Calculated properties

orthorhombic perovskite O3PbSr
functional: r2SCAN, corrected for spin-orbit coupling
energy of formation: -1.88 eV per atom
experiment: formation enthalpy -949.4 kJ/mol, or -1.968 eV/atom (powder, 298.15 K, isoperibol solution calorimetry in 6M HCl)

Heusler AlHfPd2 (Fm-3m)
functional: optB86b-vdW
lattice constant a: 6.384 Å
experiment: a = 6.37 Å (L2_1, polycrystal, powder XRD Rietveld)

Sr2CuO2Cl2 (I4/mmm), on the r2SCAN+D3 structure
functional: hybrid DFT (HSE06)
remark: on the structure from r²SCAN+D3
electronic permittivity: 3.78
experiment: electronic permittivity 3.8 (quoted experimental value)

Zn2In2S5 (R3m)
functional: hybrid DFT (HSE06)
computed least direct gap: 0.78 eV
experiment: band gap 2.62 eV (IIIa, 300 K, direct, E perpendicular to c, reflection)

barium chromium oxide Ba3Cr2O8 (R-3m)
functional: r2SCAN+rVV10
cohesive energy: 5.63 eV per atom

osmium oxide OsO2 (P4_2/mnm)
functional: hybrid DFT (HSE06)
energy of formation: -0.92 eV per atom
experiment: formation enthalpy -295.8 kJ/mol (298.15 K, solid-electrolyte emf with DSC heat capacity)

calcium zinc nitride CaZn2N2 (P-3m1), at the r²SCAN equilibrium geometry
functional: G0W0 from r2SCAN
computed least direct gap: 1.93 eV
experiment: band gap 1.9 eV (crystalline CaZn2N2, powder, 300 K, optical absorption)

Ba4Cl2Ge3S9 (P6_3), structure relaxed with r2SCAN+rVV10
functional: G0W0 from PBE
computed band gap: 4.20 eV
experiment: band gap 2.91 eV (hexagonal)

palladium silicide Pd2Si (P-62m), at the r²SCAN equilibrium geometry
functional: RPA
cohesive energy: 4.55 eV per atom

C15 Al2Ca (Fd-3m)
functional: hybrid DFT (HSE06)
energy of formation: -0.33 eV per atom
experiment: formation enthalpy -100 kJ/mol, or -0.346 eV/atom

indium iodide InI (Cmcm)
functional: DFT (PBEsol)
volume: 34.6 Å³ per atom
experiment: volume 37.35 Å³/atom (diffraction)

rocksalt SmTe, 4f states included as valence states
functional: DFT (PBE)
longitudinal speed of sound: 3.17 km/s
transverse speed of sound: 1.89 km/s
Debye temperature: 185 K
experiment: Debye temperature 151 K (NaCl type, 298 K, diffraction, X-ray Debye-Waller factors)

orthorhombic Se2Si (Ibam)
functional: vdW-DF2
energy of formation: -0.34 eV per atom
experiment: formation enthalpy -180 kJ/mol, or -0.61 eV/atom (298 K, thermochemical tables)

delafossite CuInO2 (R-3m)
functional: SCAN
energy of formation: -1.32 eV per atom

SnGeS3 (P21/c)
functional: DFT (r2SCAN)
energy of formation: -0.44 eV per atom

geikielite (MgO3Ti) (R-3)
functional: r2SCAN+D4
volume: 10.2 Å³ per atom
experiment: volume 10.25 Å³/atom (diffraction)

tetragonal F4LiY
functional: SCAN
elastic constant C33: 176 GPa
elastic constant C44: 40.7 GPa
elastic constant C66: 24.1 GPa
experiment: C33 156 GPa (ultrasonic), C44 40.9 GPa (tetragonal, single crystal, 298 K), C66 17.7 GPa (tetragonal, single crystal, 298 K)

1T-TiSe2 (P-3m1)
functional: DFT (r2SCAN)
remark: the same as without the splitting, since it is a metal in r²SCAN
highest phonon at Γ with LO-TO splitting: 298 cm⁻¹

niobium iodide NbI5 (P-1), structure relaxed with r2SCAN+rVV10
functional: DD-RSH-CAM with spin-orbit coupling
computed band gap: 1.24 eV
experiment: NbI5 (phase not stated): band gap 1.0 eV

thallium mercury telluride Tl2Hg3Te4 (C2/c)
functional: vdW-DF2
computed band gap: 0.70 eV
experiment: optical gap 0.9 eV (at an unstated temperature)

vacancy-ordered double perovskite Br6Rb2Sn (Fm-3m)
functional: HSEsol
volume: 33.4 Å³ per atom

rock-salt BaTe (Fm-3m)
functional: r2SCAN+D4
computed least direct gap: 2.34 eV

orthorhombic PdS2 (Pbca)
functional: PET-MAD (a learned potential that was trained on r2SCAN), at its own relaxed structure and not DFT's
volume: 20.2 Å³ per atom
experiment: volume 18.99 Å³/atom (diffraction)

MnSiO3 (P21/c)
functional: MS2
elastic constant C33: 257 GPa
elastic constant C44: 56.5 GPa
elastic constant C66: 44.9 GPa

BaTiSi3O9 (P-6c2)
functional: r2SCAN+D4
energy of formation: -3.24 eV per atom

alpha-AsMn (P6_3/mmc)
functional: RPBE
volume: 17.0 Å³ per atom
experiment: AsMn (Pnma): volume 16.73 Å³/atom (diffraction)

inverse Heusler CoFe2Ga
functional: B3LYP
lattice constant a: 5.877 Å

chromium fluoride CrF3 (R-3c)
functional: vdW-DF2
volume: 12.5 Å³ per atom

Mo2BC (Cmcm)
functional: optB86b-vdW
energy of formation: -0.31 eV per atom

cesium samarium cadmium selenide CsSmCdSe3 (Cmcm)
functional: BLYP
energy of formation: -1.42 eV per atom

β-GaS (P63/mmc)
functional: HSE06+D3
computed least direct gap: 2.76 eV
experiment: smallest direct gap 3.1 eV (hexagonal layered)

inverse spinel NiFe2O4 (Imma)
functional: DFT (PBEsol)
net moment: 0.27 μB per atom
experiment: NiFe2O4 (inverse spinel, Fd-3m): saturation moment per atom 0.329 μB (extrapolated to 0 K)